Calculated properties

trigonal BaF6PbSr [P3m1, No. 156] by SevenNet-0 (machine-learned potential) → formation energy -3.4 eV/atom
monoclinic Ga3SeTe2 [Cm, No. 8] by r²SCAN+D3(BJ) (remark: doubtful: it includes the strain energy of another functional's geometry) → formation energy -0.5 eV/atom
orthorhombic barium metatantalate [Pbam, No. 55] by LDA (remark: doubtful: it includes the strain energy of another functional's geometry) → formation energy -3.4 eV/atom
Hf3SSe5 [Cm], sheet, 1 layer by PBE+D3(BJ) → formation energy -1.3 eV/atom
C40 chromium disilicide [P6222, No. 180] by GGA-PBEsol → formation energy -0.5 eV/atom; vs measured: formation enthalpy -23.1 kcal/mol (298 K)
hexagonal MoPb2 [P6222, No. 180] by PW91 (remark: doubtful: it includes the strain energy of another functional's geometry) → formation energy 0.8 eV/atom
vacancy-ordered double perovskite rubidium hexaiodoplatinate by BLYP → formation energy -1.1 eV/atom
trigonal AlAsCa [P3m1, No. 156] by PBE+D3(BJ) (remark: doubtful: it includes the strain energy of another functional's geometry) → formation energy -0.6 eV/atom
trigonal ordered In0.5Al0.5P [P3m1, No. 156] by MACE-MPA-0 (machine-learned potential) → formation energy -0.4 eV/atom
Hf4S5Se7Zr2, sheet by GGA-PBE (remark: doubtful: it includes the strain energy of another functional's geometry) → formation energy -1.5 eV/atom
W3MoS8 [Cm] by PET-OMAD-S (machine-learned potential) (remark: doubtful: it includes the strain energy of another functional's geometry) → formation energy -0.9 eV/atom
NiAs-type CrTe [P63/mmc] by SevenNet-0 (machine-learned potential) → formation energy -0.1 eV/atom
monoclinic AsB2N [Cm, No. 8] by optB88-vdW (remark: doubtful: it includes the strain energy of another functional's geometry) → formation energy 0.0 eV/atom
Sr2HfZrO6 [I4/m] by rSCAN (remark: doubtful: it includes the strain energy of another functional's geometry) → formation energy -3.7 eV/atom
GaAl4As4P [I-4] by PBE+D3(BJ) (remark: doubtful: it includes the strain energy of another functional's geometry) → formation energy -0.4 eV/atom
monoclinic S2Se2SnTi [Pm, No. 6] by MACE-MPA-0 (machine-learned potential) (remark: doubtful: it includes the strain energy of another functional's geometry) → formation energy -0.7 eV/atom
rhombohedral perovskite lanthanum aluminum oxide by SevenNet-0 (machine-learned potential) → formation energy -3.3 eV/atom; vs measured: formation enthalpy -3588 kJ/mol for La2Al2O6 (298 K)
orthorhombic ordered Zr0.75Ti0.25GeSi [C222, No. 21] by r²SCAN+rVV10+SOC (remark: doubtful: it includes the strain energy of another functional's geometry) → formation energy -0.5 eV/atom
orthorhombic nickel monosilicide [Pnma, No. 62] by GGA-PBEsol (remark: doubtful: it includes the strain energy of another functional's geometry) → formation energy -0.6 eV/atom; vs measured: formation enthalpy -86.3 kJ/mol
monoclinic AlBGaInSb4 [Cm, No. 8] by GGA-PBE → formation energy 0.1 eV/atom
hexagonal perovskite barium vanadium sulfide by GGA-PBE → formation energy -1.4 eV/atom
monoclinic B4Be5MgO12 [P2/m, No. 10] by PW91 (remark: doubtful: it includes the strain energy of another functional's geometry) → formation energy -2.5 eV/atom
In2SeS [Pmn21] by GGA-PBEsol (remark: doubtful: it includes the strain energy of another functional's geometry) → formation energy -0.5 eV/atom
rock-salt ZnO [Fm-3m] by GGA-PBE → formation energy -1.3 eV/atom; vs measured: ZnO (wurtzite, P63mc): formation enthalpy -350 kJ/mol (300 K)
monoclinic ordered Ge0.5Sn0.5O2 [P21/c, No. 14] by GGA-PBE → formation energy -1.6 eV/atom
MgZn3CdO5 [Cm] by PBE+D3 (remark: doubtful: it includes the strain energy of another functional's geometry) → formation energy -1.6 eV/atom
monoclinic ordered H2Mg0.5Cd0.5O2 [C2/m, No. 12] by r²SCAN+D3(BJ) (remark: doubtful: it includes the strain energy of another functional's geometry) → formation energy -1.5 eV/atom
Sc2O3 [R-3] by GGA-PBEsol → formation energy -3.6 eV/atom; vs measured: Sc2O3 (Ia-3): formation enthalpy -455.4 kcal/mol (298 K)
orthorhombic AuPdSn8 [C222, No. 21] by SevenNet-0 (machine-learned potential) → formation energy -0.2 eV/atom
orthorhombic AlGa3InN8Y3 [C222, No. 21] by SevenNet-l3i5+D3(BJ) (machine-learned potential) → formation energy -0.8 eV/atom
tetragonal BiSeTh [P4/nmm, No. 129] by GGA-PBEsol → formation energy -1.1 eV/atom
monoclinic Ga5InP3Sb3 [Pm, No. 6] by PW91 → formation energy -0.2 eV/atom